We ran vdW-DF3-opt2 on Mg2AlNb6C3 (Cm) and found that its density of states N(E) averaged over approximately EF ± 0.4 eV is 0.474 states/eV per atom.
We ran LDA on Cu3Sn2Bi (P63/mmc) and found that its density of states N(E) averaged over approximately EF ± 0.4 eV is 0.395 states/eV per atom.
When MnFe3Co (Cm) is calculated with HSEsol, the density of states N(E) averaged over approximately EF ± 0.4 eV is 0.417 states/eV per atom, the spin polarization ratio near the Fermi energy is -51.05 % and the maximum spin magnetic moment on a single atom is 3.361 μ_B.
When substitutional Zn on the Ag site in AgAuZr2 (I4/mmm, no. 139) (1-in-8 replacement) is calculated with r²SCAN, the density of states N(E) averaged over approximately EF ± 0.4 eV is 0.935 states/eV per atom.
When L21 AlFeCo2 is calculated with TM, the density of states N(E) averaged over approximately EF ± 0.4 eV is 0.296 states/eV per atom, the spin polarization ratio near the Fermi energy is 43.89 % and the maximum spin magnetic moment on a single atom is 2.747 μ_B. Experimentally, CoFe0.5Al0.5 (Pm-3m) has an ordered moment of 2.68 μB (film, 10 nm, for Fe, 300 K, XMCD sum rules).
We ran HSE06 on NbCo (P63/mmc) and found that its density of states N(E) averaged over approximately EF ± 0.4 eV is 0.809 states/eV per atom.
When Nb17MgC9 (Cm, no. 8) is calculated with LDA, the density of states N(E) averaged over approximately EF ± 0.4 eV is 0.522 states/eV per atom.
When Ag5Au (P-62m, no. 189) is calculated with SOGGA, the density of states N(E) averaged over approximately EF ± 0.4 eV is 0.284 states/eV per atom.